Computed values

C12H11BNF3 (No. 1) / r2SCAN+D4 / bulk modulus B_0 9 GPa
TeSe2 (P-1) / r2SCAN meta-GGA / bulk modulus B_0 13 GPa
SrIrO3 (Cmcm) / r2SCAN meta-GGA / bulk modulus B_0 173 GPa; vs measured: SrIrO3 (Pnma): bulk modulus 187.1 GPa
HfTaZnGa4Si (No. 25) / r2SCAN meta-GGA / bulk modulus B_0 132 GPa
Li2AgIn2AlTe6 (No. 122) / r2SCAN meta-GGA / bulk modulus B_0 32 GPa
Ti5C4H (C2/m) / r2SCAN meta-GGA / bulk modulus B_0 219 GPa
sulvanite-type Cu3TaS4 (No. 215) / r2SCAN meta-GGA / bulk modulus B_0 42 GPa
AgNiCoPdO4 (No. 10) / r2SCAN meta-GGA / bulk modulus B_0 192 GPa
ScCdSbTe (No. 186) / r2SCAN meta-GGA / bulk modulus B_0 51 GPa
TiO2 (No. 10) / r2SCAN meta-GGA / bulk modulus B_0 100 GPa; vs measured: TiO2 (rutile, P42/mnm): bulk modulus 216 GPa (298 K)
ZnTeO3 (No. 62) / r2SCAN meta-GGA / bulk modulus B_0 82 GPa
β-Ta3Ge / GGA-PBEsol / bulk modulus B_0 214 GPa
RhBO3 (No. 182) / r2SCAN meta-GGA / bulk modulus B_0 227 GPa
Sr2W2O7 (No. 15) / r2SCAN+U / bulk modulus B_0 156 GPa
PdIn (No. 198) / r2SCAN+rVV10 / bulk modulus B_0 132 GPa
TbAl2Ge2 (No. 164) / r2SCAN meta-GGA / bulk modulus B_0 80 GPa
Zn6ScHfN6 (P-3m1) / r2SCAN meta-GGA / bulk modulus B_0 165 GPa
KNaPbCd3O6 (P3112) / r2SCAN meta-GGA / bulk modulus B_0 104 GPa
Ga2Te5 (No. 58) / r2SCAN+rVV10 / bulk modulus B_0 26 GPa
CaSiTeO6 (No. 163) / r2SCAN meta-GGA / bulk modulus B_0 130 GPa
CoZnGa2 (No. 136) / r2SCAN meta-GGA / bulk modulus B_0 114 GPa
Zn2GaGeI3 (Pmm2) / r2SCAN meta-GGA / bulk modulus B_0 23 GPa
Ni4BeSi (No. 12) / r2SCAN meta-GGA / bulk modulus B_0 215 GPa
La2SiO (P4/nmm) / r2SCAN meta-GGA / bulk modulus B_0 75 GPa